Computed values

[r²SCAN] Al3 Mg1 Sr1 [No. 119]: lattice constant a = 4.476 Å, lattice constant c = 11.77 Å, density = 2.717 g/cm³, mean distance to the nearest neighbour = 2.839 Å
[r²SCAN] orthorhombic NiGe, -1% uniaxial strain along [001]: lattice constant a = 5.302 Å, lattice constant b = 3.476 Å, lattice constant c = 5.748 Å, density = 8.234 g/cm³, mean distance to the nearest neighbour = 2.322 Å, shortest distance from Ni to its first shell of neighbours = 2.322 Å; vs expt.: NiGe (Pnma): a = 5.4, b = 3.45, c = 5.85 Å (powder, X-ray diffraction, on the paper's own axes)
[GGA-PBEsol] MgAgAs-type ErPtSb: lattice constant a = 6.522 Å, density = 11.59 g/cm³, mean distance to the nearest neighbour = 2.824 Å
[r²SCAN] tialite (Al2TiO5), +2% uniaxial strain along [001]: lattice constant a = 3.562 Å, lattice constant b = 9.336 Å, lattice constant c = 9.864 Å, density = 3.682 g/cm³, mean distance to the nearest neighbour = 1.846 Å, shortest distance from Ti to its first shell of neighbours = 1.836 Å; vs expt.: Al2TiO5 (pseudobrookite, Cmcm): a = 3.6 Å (Cmcm setting, single-crystal X-ray diffraction, on the paper's own axes); unstrained Al2TiO5 (orthorhombic, Cmcm): density 3.67 g/cm³ (298 K)
[r²SCAN] Y3Zn2Ga [P4/mmm]: lattice constant a = 3.558 Å, lattice constant c = 10.75 Å, density = 5.703 g/cm³, mean distance to the nearest neighbour = 3.080 Å
[r²SCAN+D3(BJ)] Se4 Sn3 Te2 [No. 164]: lattice constant a = 3.918 Å, lattice constant c = 19.13 Å, density = 6.053 g/cm³, mean distance to the nearest neighbour = 2.777 Å, shortest distance from Sn to its first shell of neighbours = 2.739 Å, longest distance from Sn to its first shell of neighbours = 2.903 Å
[r²SCAN] B4 Nb3 [No. 71]: lattice constant a = 3.145 Å, lattice constant b = 3.302 Å, lattice constant c = 14.10 Å, density = 7.304 g/cm³, mean distance to the nearest neighbour = 2.071 Å; vs expt.: a = 3.137, b = 3.305, c = 14.82 Å (diffraction, on the paper's own axes), density 7.333 g/cm³ (D7b, orthorhombic, calculated from the unit cell)
[r²SCAN] CdBeZn2S4 [P3m1]: lattice constant a = 3.782 Å, lattice constant c = 12.66 Å, density = 4.027 g/cm³, mean distance to the nearest neighbour = 2.272 Å, shortest distance from Zn to its first shell of neighbours = 2.306 Å, longest distance from Zn to its first shell of neighbours = 2.333 Å
[r²SCAN] Cs3 F2 H1 [No. 164]: lattice constant a = 4.316 Å, lattice constant c = 10.64 Å, density = 4.237 g/cm³, mean distance to the nearest neighbour = 3.039 Å, mean distance from Cs to its 6 nearest neighbours = 3.059 Å
[r²SCAN] MgCa2F6 [P-31m], -1.5% uniaxial strain along [0001]: lattice constant a = 5.648 Å, lattice constant c = 4.339 Å, density = 3.026 g/cm³, mean distance to the nearest neighbour = 2.082 Å, shortest distance from F to its first shell of neighbours = 2.032 Å, longest distance from F to its first shell of neighbours = 2.254 Å
[r²SCAN+D3(BJ)] Pd5 Se2 Sn1 [No. 139], -1.5% biaxial strain in the (001) plane: lattice constant a = 3.920 Å, lattice constant c = 18.35 Å, density = 9.526 g/cm³, mean distance to the nearest neighbour = 2.563 Å, shortest distance from Pd to its first shell of neighbours = 2.494 Å, longest distance from Pd to its first shell of neighbours = 2.816 Å
[r²SCAN] Al2 Sc3 Zn1 [No. 123]: lattice constant a = 3.313 Å, lattice constant c = 10.37 Å, density = 3.710 g/cm³, mean distance to the nearest neighbour = 2.899 Å, mean distance from Al to its 14 nearest neighbours = 3.120 Å